compound	space group	case	theory	result	experiment
ZrTiSe$_{4}$	P-3m1	-	LDA (VWN)	D(E) averaged from about 0.2 eV below to about 0.2 eV above E$_{F}$ 0.245 states/eV per atom	-
Co$_{3}$Cu$_{2}$	C2/m	+1.6% equibiaxial strain in (100)	AM05	D(E) averaged from about 0.2 eV below to about 0.2 eV above E$_{F}$ 1.088 states/eV per atom; spin polarisation of the electronic states near the Fermi level -68.71 %; largest atomic spin magnetic moment 1.560 Bohr magnetons; ΔE vs. the undeformed cell 4.086 meV atom⁻¹; average of the two in-plane principal stresses (tension taken as positive) 3.574 GPa	-
iridium dioxide	P4$_{2}$/mnm	pressurized to 4 GPa	PBEsol	D(E) averaged from about 0.2 eV below to about 0.2 eV above E$_{F}$ 0.466 states/eV per atom; free-carrier plasma energy averaged over all directions 3.975 eV; intraband plasma frequency ω$_{p}$ (E ∥ ab) 4.281 eV; ħω_p,c 3.279 eV; (ρλ)_avg over directions 11.76 10⁻¹⁶ Ω m²; ab-plane ρ × λ 10.55 10⁻¹⁶ Ω m²	-
Hf$_{3}$Zr$_{3}$O$_{2}$	C2	-2% equibiaxial strain in (001)	PBEsol	D(E) averaged from about 0.2 eV below to about 0.2 eV above E$_{F}$ 0.655 states/eV per atom; ΔE vs. the undeformed cell 12.29 meV atom⁻¹; average of the two in-plane principal stresses (tension taken as positive) -5.655 GPa	-
tetragonal TiRh	-	-2% equibiaxial strain in (110)	PBEsol	D(E) averaged from about 0.2 eV below to about 0.2 eV above E$_{F}$ 1.255 states/eV per atom; average Fermi velocity 3.500 10⁵ m/s	-
PdNiGe$_{2}$	P2$_{1}$/m	-	LDA	D(E) averaged from about 0.2 eV below to about 0.2 eV above E$_{F}$ 0.352 states/eV per atom	-
manganese bismuth	P6$_{3}$/mmc	pressurized to 6 GPa	revTPSS	D(E) averaged from about 0.2 eV below to about 0.2 eV above E$_{F}$ 0.445 states/eV per atom; average Fermi velocity 6.157 10⁵ m/s; spin polarisation of the electronic states near the Fermi level 9.55 %; largest atomic spin magnetic moment 3.326 Bohr magnetons	MnBi (P63/mmc) at ambient pressure: ordered moment 3.5 μB (single crystal, for Mn, 300 K, single-crystal neutron diffraction)
TaTiO$_{4}$	Cmmm	-	PBE	D(E) averaged from about 0.2 eV below to about 0.2 eV above E$_{F}$ 0.507 states/eV per atom; spin polarisation of the electronic states near the Fermi level 63.90 %; largest atomic spin magnetic moment 0.414 Bohr magnetons	-
Fe$_{2}$SeTe	P3m1	-	LDA (VWN)	D(E) averaged from about 0.2 eV below to about 0.2 eV above E$_{F}$ 1.665 states/eV per atom; average Fermi velocity 1.061 10⁵ m/s; largest atomic spin magnetic moment 2.605 Bohr magnetons	-
Cs$_{2}$AuF$_{4}$	I4/mmm	-	PBE	D(E) averaged from about 0.2 eV below to about 0.2 eV above E$_{F}$ 0.407 states/eV per atom	-
iron(II) chloride	R-3m	-0.75% equibiaxial strain in (0001)	LDA (VWN)	D(E) averaged from about 0.2 eV below to about 0.2 eV above E$_{F}$ 0.797 states/eV per atom; average Fermi velocity 1.456 10⁵ m/s; spin polarisation of the electronic states near the Fermi level -100 %; largest atomic spin magnetic moment 3.488 Bohr magnetons	unstrained FeCl2 (hexagonal, R-3m): ordered moment 4.4 μB (for Fe, neutron diffraction)
WAsI	P-6m2	constrained to the WPI lattice	r2SCAN+rVV10	D(E) averaged from about 0.2 eV below to about 0.2 eV above E$_{F}$ 0.730 states/eV per atom	-